Calculated properties

We ran PBEsol on a (101)-cut slab of SrNi₄Sn₂ (approx. thickness 8 Å, Pd instead of the outermost Ni) and found that its work function Φ is 3.75 eV.
When Ag-site Au (site 2 of 4) in Ag₄HgGe₂S₇ (space group No. 9) (site fraction 1/8) is calculated with r²SCAN, the calculated widest band gap in the vicinity of the Fermi level is 1.132 eV and the calculated gap between the highest occupied and lowest unoccupied levels is 1.132 eV.
We ran evGW0@r2SCAN on Cu-site Ta in copper(I) tetracyanoborate (CuBC₄N₄) (space group No. 215) (site fraction 1/4) and found that its calculated gap between the highest occupied and lowest unoccupied levels is 2.155 eV.
When a nanosheet of ordered Hf₀.₂₅Zr₀.₇₅Se₂ (space group No. 166) (3 ML) is calculated with HSE06+D3, the cleavage energy E_cl is 0.24 J m⁻².
We ran HSE06 on the (11-20) surface of KAsSeO6 (space group P312) (4.8 Å film) and found that its average nearest-neighbor distance ⟨d_NN⟩ is 1.788 Å, its vertical distance between the film's topmost and bottommost nuclei is 4.136 Å and its shortest interatomic distance is 1.604 Å.
When a nanosheet of SiSbTe₃ (space group No. 148) (4 ML) is calculated with r2SCAN+D3(BJ), the CBM depth below vacuum is 3.95 eV.
We ran HSE06 on a neutral Ag vacancy (site 1 of 2) in Ag2CdSnS4 (space group Pm) (32-atom cell) and found that its calculated widest band gap in the vicinity of the Fermi level is 0.563 eV and its calculated gap between the highest occupied and lowest unoccupied levels is 0.000 eV.
When uranium dodecaboride (UB₁₂) (space group No. 225) is calculated with HSE06, the calculated band gap is 0.00 eV. When UB12 (Fm-3m) is measured, the band gap is 0 eV (a metal, no gap).
We ran HSE06 on a neutral La antisite on the Ga site (4-fold site) in La₂Ir₄CuGa₃ (space group No. 115) (supercell size: 30 atoms) and found that its density of electronic states g(E) within roughly 0.4 eV on either side of the Fermi level is 0.305 states/eV per atom.
When a (112̄0)-oriented surface of NaGeP (space group No. 186) (d_slab = 9.0 Å) is calculated with r²SCAN, the CBM depth below vacuum is 3.37 eV.
We ran OFR2 on O-site N (2-fold site) in Ba₅V₅O₁₄ (space group No. 164) (site fraction 1/14) and found that its density of electronic states g(E) within roughly 0.4 eV on either side of the Fermi level is 0.265 states/eV per atom, its electron spin polarization in an energy window around E_F is 86.68 %, its net spin magnetization integrated over the cell is 6.005 μB and its largest local magnetic moment (spin contribution) is 1.923 μB.
We ran vdW-DF-C09 on Bi-site As (12-fold site) in Ba₅Bi₂O₂ (space group No. 123) (site fraction 1/8) (remark: doubtful: it includes the strain energy of another functional's geometry) and found that its ΔE_sub is 0.11 eV.
We ran r²SCAN on a neutral vacant Ta site in TaNb₂Ir (space group No. 131) (supercell size: 32 atoms, reference: pure elements) and found that its E_f is 3.39 eV.
When a nanosheet of Hf₃PtS₄Te₄ (space group No. 10) (2 ML) is calculated with r2SCAN+D3(BJ)-ATM, the density of electronic states g(E) within roughly 0.2 eV on either side of the Fermi level is 0.276 states/eV per atom.
We ran PET-OMat-S (machine-learned potential) on In-site Ga in Fe₇InN₂ (space group No. 225) (site fraction 1/4) and found that its ΔE_sub is -0.85 eV.
We ran PBEsol on a (010)-oriented surface of SrRhBi (space group No. 11) (d_slab = 11.3 Å) and found that its calculated band gap is 0.00 eV.